DFT results

Q: What does DFT (r2SCAN) give for trigonal ZrWC (space group #156) (-2.25% isotropic strain within the (11$\bar{2}$0) plane)?
A: The computed E$_{g}$ is 0.00 eV.

Task: estimate the DFT (LDA) result for NiPS3 (space group C2/m) (remark: doubtful: the gap is so narrow that the bands may be crossed or inverted).
Answer: computed E$_{g}$ 0.14 eV
Measurements on it find an optical gap of 1.6 eV (monoclinic).

Task: estimate the TASK result for tetragonal silver zinc tin sulfide (Ag$_{2}$ZnSnS$_{4}$) (space group #121) (+0.75% isotropic strain within the (110) plane).
Answer: computed E$_{g}$ 1.14 eV

Task: estimate the HSE06@PBE result for orthorhombic tantalum pentoxide (Ta$_{2}$O$_{5}$) (space group #65).
Answer: computed E$_{g}$ 3.94 eV
Measurements on Ta2O5 (phase not stated) find a band gap of 4.2 eV (300 K).

Q: What does SCAN give for tetragonal FeMnCdPb (space group #99) (at 6 GPa)?
A: The computed E$_{g}$ is 0.00 eV.

Task: estimate the PBE0@PBE result for tetragonal ZrSi$_{3}$O$_{8}$ (space group #115) (in the unit cell of GeSi$_{3}$O$_{8}$).
Answer: computed E$_{g}$ 7.28 eV

Task: estimate the LDA (VWN) result for hexagonal TaMoTe$_{4}$ (space group #187) (+2.4% isotropic strain within the (0001) plane).
Answer: computed E$_{g}$ 0.00 eV

Task: estimate the DFT (LDA) result for monoclinic zirconium tetrafluoride (ZrF$_{4}$) (space group #13).
Answer: computed E$_{g}$ 5.53 eV

Q: What does DFT (PBEsol) give for V2AlC MAX phase (space group P63/mmc) (+3% uniaxial strain along [0001])?
A: The computed E$_{g}$ is 0.00 eV.
In the lab, unstrained V2AlC (MAX phase, P63/mmc) shows a band gap of 0 eV (a metal, no gap).

Q: What does DFT (r2SCAN) give for Zn5S2Se3 (space group I-4m2) (+1% biaxial strain in the (100) plane)?
A: The computed E$_{g}$ is 1.83 eV.
Experimentally, ZnS0.4Se0.6 (alloy, F-43m) has a band gap of 2.83 eV (film, optical transmittance).

Q: What does WC give for orthorhombic NaTlZn$_{2}$F$_{6}$ (space group #25)?
A: The computed E$_{g}$ is 3.69 eV.

Q: What does DFT (PBE) give for monoclinic AuCr$_{2}$FeO$_{4}$ (space group #12)?
A: The computed E$_{g}$ is 0.00 eV.

Task: estimate the revPBE+D3(BJ) result for triclinic Na$_{4}$TeO$_{5}$ (space group #2).
Answer: computed E$_{g}$ 2.29 eV

Task: estimate the HSE06@PBE result for tetragonal beryllium sulfide (BeS) (space group #136).
Answer: computed E$_{g}$ 4.31 eV
Experiment gives BeS (F-43m) a band gap of 5.5 eV.

Q: What does DFT (LDA) give for monoclinic In$_{3}$Al$_{3}$PAs$_{5}$ (space group #8)?
A: The computed E$_{g}$ is 0.59 eV.

Task: estimate the DFT (PBE) result for orthorhombic WCo$_{7}$ (space group #25) (+0.5% isotropic strain within the (100) plane).
Answer: computed E$_{g}$ 0.00 eV